H$_2$Cu$_3$O$_2$F$_4$ (P2$_1$/c), neutral vacant Cu site (site 2 of 2), 44-atom supercell, referenced to the pure elements
functional: SevenNet-l3i5 (machine-learned potential)
remark: not the ground state
formation energy: 2.26 eV

Al$_2$NP (Pmc2$_1$)
functional: PET-OMAD-S+D3(BJ) (machine-learned potential)
bulk modulus: 132 GPa

PoI4 (P-1), S substituting for I (2-fold site), 1 in 24
functional: HSE06+D3(BJ)
remark: doubtful
calculated widest gap near the Fermi level: 1.345 eV

YIn$_6$(1 0 1) slab (P4/nbm), 7.7 Å thick film
functional: LDA
density of states within about 0.2 eV of the Fermi level: 0.542 states/eV per atom

Sc$_4$IrAl$_3$ (Pmmm), neutral vacant Sc site (next to 6 Al, 2 Ir and 6 Sc), cell size N$_{atoms}$ = 32
functional: MS-B86bl
density of states within about 0.4 eV of the Fermi level: 0.438 states/eV per atom

Ca$_2$BiAsO$_6$ (Cmc2$_1$), substitutional Zr impurity at the Bi site, on 1 of 4 sublattice sites
functional: r2SCAN
substitution energy: -4.69 eV

MnRuCoSn(1 1 0) slab (F-43m), 8.6 Å thick film
functional: r2SCAN
density of states within about 0.2 eV of the Fermi level: 0.589 states/eV per atom
spin polarisation near the Fermi level: 25.41 %
largest spin moment on one atom: 3.930 μB

NaCl-type PuSb(0 0 1) slab, 15.4 Å thick film
functional: PBEsol+SOC
surface energy: 0.78 J/m2

Rh$_6$SnSb (Fm-3m), neutral vacant Rh site, 32-atom supercell, referenced to the pure elements
functional: vdW-DF2
remark: doubtful: it includes the strain energy of another functional's geometry
formation energy: 0.14 eV

CaLa$_2$Zn (P4mm), neutral La on the Ca site, 32-atom supercell, referenced to the pure elements
functional: MACE-MPA-0 (machine-learned potential)
formation energy: -0.12 eV

Nb5W (Cmmm), neutral Nb vacancy (next to 8 Nb), 24-atom cell
functional: r2SCAN
mean outward shift of the defect site's first shell of neighbours: -0.082 Å
largest shift of a host atom: 0.097 Å

BaCa$_3$Ge$_2$(1 1 0) slab (Pmc2$_1$), 13.0 Å thick film
functional: PBEsol
ionization potential: 2.47 eV

chalcopyrite ZnGeSb$_2$
functional: MACE-MPA-0 (machine-learned potential)
formation energy: 0.01 eV/atom

MnFeGa (I4mm), (110) surface, 5.5 Å film
functional: r2SCAN
density of states within about 0.2 eV of the Fermi level: 0.453 states/eV per atom
spin polarisation near the Fermi level: -21.99 %
largest spin moment on one atom: 4.149 μB

VRh2Ga (P4/mmm), neutral V-on-Ga antisite, 32-atom cell, from the pure elements
functional: r2SCAN
formation energy: 0.72 eV

Pd$_3$Te$_2$Se$_2$ (Cm)
functional: HSE06+D3(BJ)
calculated band gap: 0.00 eV

FeAlF$_6$ (R-3), neutral Fe on the Al site, cell size N$_{atoms}$ = 32
functional: PBEsol+DMFT
largest lasting moment of a d shell in the paramagnet: 4.810 μB
largest instantaneous moment of a d shell: 4.827 μB

Mn$_2$CoBi$_3$S$_6$ (C2/m)
functional: r2SCAN
remark: doubtful
shear modulus (Hill average): 17.97 GPa
Young's modulus (Hill average): 49.84 GPa
highest zone-centre vibration of the computed cell: 325.4 cm⁻¹
energy of mixing from MnBiS2 and CoBiS2 in the R-3m structure: 17.99 meV/atom
Poisson's ratio (Hill average): 0.386
longitudinal speed of sound in a polycrystal: 3.906 km/s

MoGe2O6 (C2/c), (001) surface, 7.9 Å film
functional: PBEsol
density of states within about 0.2 eV of the Fermi level: 0.214 states/eV per atom
spin polarisation near the Fermi level: 94.63 %
largest spin moment on one atom: 0.506 μB

K$_2$NaLiTe$_2$ (P-4m2), neutral vacant Li site, 48-atom supercell, referenced to the pure elements
functional: PBEsol
formation energy: 2.36 eV

SnGe6 (R-3m), neutral Ge-on-Sn antisite, 42-atom cell
functional: LDA
density of states within about 0.4 eV of the Fermi level: 0.059 states/eV per atom

cubic AlSb
functional: r2SCAN
shear modulus (Hill average): 32.49 GPa
Young's modulus (Hill average): 81.62 GPa
elastic constant C11: 86.09 GPa
elastic constant C12: 40.55 GPa
elastic constant C44: 41.24 GPa
highest zone-centre vibration of the computed cell: 342.8 cm⁻¹
experimental value: shear modulus = 31.9 GPa, Young's modulus = 79.4 GPa (zincblende, isotropic polycrystal average), C11 = 89.39 GPa (sphalerite, 300 K, ultrasonic wave propagation), C12 = 44.3 GPa (cubic ZnS structure), C44 = 40.7 GPa (cubic)

LaMn$_7$O$_{12}$ (Im-3), substitutional Sn impurity at the Mn site (4-fold site), on 1 of 14 sublattice sites
functional: PBEsol+DMFT
largest lasting moment of a d shell in the paramagnet: 3.973 μB
largest instantaneous moment of a d shell: 4.093 μB

RuPtP(1 1 0) slab (F-43m), 15.7 Å thick film
functional: rMGGAC
work function: 4.74 eV

β-UCdO$_4$(0 1 0) slab, 10.6 Å thick film
functional: PBEsol
electron affinity: 4.87 eV

Hf$_6$CN$_2$(11-20) slab (P-31m), 5.6 Å thick film
functional: HISS
remark: doubtful: it includes the strain energy of another functional's geometry
surface energy: 2.77 J/m2

Heusler TiPd$_2$Sn(1 1 0) slab, 4.5 Å thick film
functional: HSE06
density of states within about 0.2 eV of the Fermi level: 0.511 states/eV per atom

Sr$_2$Pd$_2$In$_3$ (C2/m), substitutional Sn impurity at the In site (4-fold site), on 1 of 12 sublattice sites
functional: HSE06
substitution energy: -0.28 eV

GdHg(1 1 0) slab (Pm-3m), 7.8 Å thick film
functional: HSE06
calculated band gap: 0.00 eV

LaNiCuGa (R3m), substitutional Au impurity at the Ni site, on 1 of 8 sublattice sites
functional: HSE06
substitution energy: -0.25 eV

Sr$_4$Ga$_3$Ge (Pmm2), substitutional Ca impurity at the Sr site (next to 5 Ga and 2 Ge), on 1 of 16 sublattice sites
functional: HSE06
density of states within about 0.4 eV of the Fermi level: 0.491 states/eV per atom

Zr$_2$AgSe$_4$ (I4$_1$/amd), substitutional W impurity at the Zr site, on 1 of 8 sublattice sites
functional: MVS
remark: doubtful: the average over energy may be far from the value at the Fermi level itself, and can even change the other way
density of states within about 0.4 eV of the Fermi level: 0.211 states/eV per atom